Computed values

Compound & Space group & Method & Remark & Result & expt. \\
\hline
tetragonal MgHfPt$_2$Sb$_2$ & I$\bar{4}$2d & r²SCAN & - & cell volume per atom 21.2 Å3/atom & - \\
trigonal La$_2$BiH$_3$ & P$\bar{3}$m1 & r²SCAN & - & cell volume per atom 19.0 Å3/atom & - \\
monoclinic CuVO(PO$_4$) & Cc & r²SCAN+rVV10 & - & E$_{form}$ -2.17 eV atom⁻¹ & - \\
monoclinic TiTcO$_4$ & P2$_1$/c & r²SCAN+U & - & maximum local magnetic moment 1.29 μB; magnetic polarization J 0.00 T; energy change from FM to the most stable non-FM ordering -156 meV per magnetic atom & - \\
monoclinic AgAlSi$_2$O$_6$ & C2/c & GGA-PBE & - & E$_{form}$ -2.36 eV atom⁻¹ & - \\
rhombohedral Zr$_2$Fe$_3$Si & R$\bar{3}$m & r²SCAN & the magnetic order is undecided & total magnetic moment per atom 0.73 μB per atom & - \\
monoclinic TmYb$_2$NbO$_6$ & P2$_1$/c & GGA-PBE & - & E$_{form}$ -3.10 eV atom⁻¹ & - \\
tetragonal Na$_3$MnS$_4$ & P$\bar{4}$2$_1$c & r²SCAN & - & cell volume per atom 21.4 Å3/atom & - \\
orthorhombic LaScS$_3$ & Pnma & r²SCAN & - & density 4.07 g/cc; energy above the lowest-energy combination of other phases -25 meV/atom; cohesive energy of the solid 5.76 eV atom⁻¹ & - \\
tetragonal VBe$_{12}$ (vanadium beryllide) & I4/mmm & r²SCAN+rVV10 & - & cell volume per atom 8.3 Å3/atom & - \\
Ag(NH3)Br & P21/m & r²SCAN+rVV10 & - & E$_{form}$ -0.42 eV atom⁻¹ & - \\
NaMn2Pd4O12 & P2/m & r²SCAN+U & the magnetic order is undecided & maximum local magnetic moment 3.38 μB; magnetic polarization J 0.31 T; energy change from FM to the most stable non-FM ordering 0.0 meV per magnetic atom & - \\
Fe1 Mo1 O5 P1 & Pnma & a test of r²SCAN+U's magnetic order (no splitting calculated) & - & HSE06-calculated average altermagnetic (AM) splitting of opposite-spin bands 0.000 eV & - \\
NaLiBa2F6 & Cmc21 & r²SCAN & - & density 3.99 g/cc; energy above the lowest-energy combination of other phases 127 meV/atom; cohesive energy of the solid 4.82 eV atom⁻¹ & - \\
tetragonal BaAl$_2$Te$_4$ & I422 & r²SCAN & - & density 4.61 g/cc; energy above the lowest-energy combination of other phases 9 meV/atom; cohesive energy of the solid 3.69 eV atom⁻¹ & - \\
cubic NiCrF$_6$ & Pn$\bar{3}$ & r²SCAN+U & the magnetic order is undecided & maximum local magnetic moment 1.77 μB; magnetic polarization J 0.00 T; energy change from FM to the most stable non-FM ordering -4 meV per magnetic atom & - \\
orthorhombic ZnSiAs$_2$ (zinc silicon arsenide) & Pna2$_1$ & HSE & - & theoretical band gap E$_g$ 1.69 eV & ZnSiAs2 (I-42d): band gap 1.7 eV \\
tetragonal Mg$_4$Mn$_2$TiO$_8$ & I4/mmm & HSE & - & E$_{form}$ -2.61 eV atom⁻¹ & - \\
orthorhombic Hf$_5$Ga$_4$Pb & Pmmn & r²SCAN & - & E$_{form}$ -0.45 eV atom⁻¹ & - \\
tetragonal CsVO$_2$ & I$\bar{4}$2d & r²SCAN+U+rVV10 & - & maximum local magnetic moment 1.47 μB; magnetic polarization J 0.32 T; energy change from FM to the most stable non-FM ordering 2 meV per magnetic atom & - \\
triclinic Na$_3$V$_2$O$_5$ & P$\bar{1}$ & r²SCAN & - & maximum local magnetic moment 1.15 μB; magnetic polarization J 0.33 T; Fermi-level spin polarization magnitude 100 %; energy change from FM to the most stable non-FM ordering 3 meV per magnetic atom & - \\
hexagonal RbCdAs & P$\bar{6}$m2 & r²SCAN+rVV10 & - & Debye velocity v$_D$ 2.13 km/s; maximum speed of sound in any direction 4.25 km/s; lowest elastic wave velocity along any direction 1.58 km/s; Z$_{ac}$ (polycrystalline) 16.2 MRayl; Cahill–Watson–Pohl κ$_L$,min at T = 300 K 0.40 W m-1 K-1 & - \\
cubic Sr$_2$Pd$_4$H & F$\bar{4}$3m & r²SCAN & - & total magnetic moment per atom 0.00 μB per atom & - \\
Lu3SeSF5 & R3m & r²SCAN & - & E$_{form}$ -3.60 eV atom⁻¹ & - \\
rhombohedral DyOCl (dysprosium oxychloride) & R$\bar{3}$m & r²SCAN+rVV10 & - & cell volume per atom 19.0 Å3/atom & - \\
monoclinic Lu$_2$NiCoO$_6$ & P2$_1$/c & HSE & - & theoretical E$_g$^dir 2.49 eV; density 9.06 g/cc & - \\
YPt3Si2 & P6/mmm & r²SCAN & - & cell volume per atom 16.9 Å3/atom & - \\
wurtzite gallium arsenide & - & HSE & - & theoretical band gap E$_g$ 1.44 eV & GaAs (F-43m): band gap 1.42 eV (300 K, bulk) \\
triclinic BiMnVO$_5$ & P$\bar{1}$ & r²SCAN+U+rVV10 & - & total magnetic moment per atom 0.00 μB per atom & - \\
orthorhombic Th$_2$RhSi$_3$ & Fmmm & r²SCAN & - & cell volume per atom 20.6 Å3/atom & - \\
monoclinic Ca$_2$Ni$_3$O$_6$ & C2/m & r²SCAN+rVV10 & - & cell volume per atom 10.9 Å3/atom & - \\
orthorhombic NaAu$_2$Sn & Cmcm & r²SCAN & - & bulk elastic modulus 62 GPa & - \\